Ga2AsP (Cm), under uniaxial strain of -1% in the [001] direction
functional: PBEsol
lattice constant a: 6.780 Å
lattice constant b: 11.74 Å
lattice constant c: 6.377 Å
density: 4.814 g/cm³
mean distance to the nearest neighbour: 2.371 Å
shortest distance from P to its first shell of neighbours: 2.341 Å

L21 MnCo2Ge
functional: PBEsol
density of states within about 0.2 eV of the Fermi level: 0.311 states/eV per atom
mean Fermi velocity: 5.203 10⁵ m/s
spin polarisation near the Fermi level: 96.79 %
largest spin moment on one atom: 2.996 μB
Drude plasma energy (mean over directions): 4.622 eV
resistivity times mean free path, ρλ (mean over directions): 12.91 10⁻¹⁶ Ω m²
experimental value: ordered moment 3.61 μB (for Mn, spin moment, neutron scattering)

WMoSe4 (P-3m1)
functional: PBE0@PBE
calculated band gap: 1.85 eV
experimental value: Mo0.5W0.5Se2 (monolayer, P63/mmc): optical gap 1.65 eV (monolayer, 12 K, photoluminescence)

Cu5NiO8 (R-3m)
functional: PBE
density: 5.834 g/cm³
mean distance to the nearest neighbour: 1.939 Å
lattice constant a: 5.858 Å
lattice constant c: 14.49 Å
mean distance from the Cu site to its first shell of neighbours: 1.997 Å

Mg3CdZn2Se6 (P3m1), on the lattice of Mg3CdZn2S6
functional: PBEsol
mean electron mass: 0.14 m_e

Ag3In4 (I4/mmm), under uniaxial strain of -1.5% in the [001] direction
functional: PBEsol
volume: 21.3 Å³/atom

stishovite (SiO2) (P42/mnm)
functional: LDA
calculated band gap: 5.66 eV
experimental value: optical gap 8.75 eV (single crystal, 290 K, optical absorption threshold)

AsBi3 (Cm)
functional: rVV10
mean distance from the Bi site to its 3 nearest neighbours: 3.066 Å

CdZnSeTe (P3m1), under uniaxial strain of -4.5% in the [1-100] direction
functional: r2SCAN+rVV10
calculated smallest direct gap: 0.927 eV

ScFe6Ge6 (P6/mmm), spins alternating (0001) planes
functional: r2SCAN
calculated band gap: 0.00 eV

Zr3Ta3Al2C4 (P3m1)
functional: MACE-MPA-0 (machine-learned potential)
energy of formation: -0.67 eV/atom

Y3Si6N11 (P4bm)
functional: r2SCANh
calculated smallest direct gap: 4.303 eV

Ga3PAs2 (P3m1), +2.25% shear strain between [0001] and [1-100]
functional: GW (G₀W₀@LDA)
calculated band gap: 0.86 eV

rock-salt SnS (Fm-3m)
functional: PBEsol
shear modulus (Hill average): 33.16 GPa
Young's modulus (Hill average): 84.29 GPa
elastic constant C44: 18.94 GPa
transverse speed of sound in a polycrystal: 2.503 km/s
elastic Debye temperature: 288.9 K
experimental value: SnS (Pnma): shear modulus 23.1 GPa (at room temperature, from the speeds of sound, on a sintered polycrystal), Young's modulus 39.6 GPa (ultrasonic pulse echo), transverse speed of sound 1701 m/s (ultrasonic pulse echo); SnS (orthorhombic, Pnma): Debye temperature 270 K (80 K)

Mg2PtHg (P63/mmc)
functional: PET-OMAD-S (machine-learned potential)
elastic constant C44: 15.14 GPa

ScAlO3 (Cm), (100) in-plane biaxial strain of +2%, no out-of-plane cell relaxation
functional: PBE
mean in-plane stress, positive in tension: 6.032 GPa